K2Au2SnS4 (space group P-1) by B3LYP → a 8.179 Å, b 11.220 Å, cell parameter along the c axis 11.001 Å, unit-cell parameter α 50.72 degrees, beta 66.25 degrees, interaxial angle gamma 55.83 degrees
parascandolaite (KMgF₃) by LDA → a 3.908 Å [expt.: a = 3.989 Å (cubic perovskite)]
Heusler Pd₂HfGa by HSE06 → a 6.382 Å
Ce15B8N25 (space group R-3c) by r²SCAN → a 14.226 Å, cell parameter along the c axis 20.911 Å [expt.: a = 14.5, c = 21.155 Å (diffraction)]
NaIn(TeO3)2 (space group Pbca) by PBE0 → a 8.338 Å, b 13.665 Å, cell parameter along the c axis 10.662 Å [expt.: a = 8.265, b = 13.568, c = 10.673 Å (298 K, diffraction, on the paper's own axes)]
hexagonal Laves phase HfAl₂ by vdW-DF3-opt2 → a 5.224 Å, cell parameter along the c axis 8.657 Å [expt.: a = 5.244 Å (MgZn2 type (C14))]
ZnIn₂Te₄ (space group No. 82) by rev-vdW-DF2 → a 6.180 Å, cell parameter along the c axis 12.379 Å [expt.: a = 6.122, c = 12.24 Å (defect chalcopyrite, 298 K)]
K3Cr2P3S12 (space group P21/c) by r2SCAN+D3 → a 9.696 Å, b 11.966 Å, cell parameter along the c axis 19.281 Å, beta 113.64 degrees
Heusler Ru2HfSn (space group Fm-3m) by LAK → a 6.484 Å
CoCr₂O₄ spinel by PBE → a 8.346 Å [expt.: a = 8.332 Å (powder)]
monoclinic HfO₂ by RPBE → a 5.203 Å, b 5.241 Å, cell parameter along the c axis 5.402 Å, beta 99.69 degrees [expt.: a = 5.116, b = 5.172, c = 5.295 Å (on the paper's own axes)]
chalcopyrite MnGeP₂ by revTPSS → a 5.543 Å, cell parameter along the c axis 10.464 Å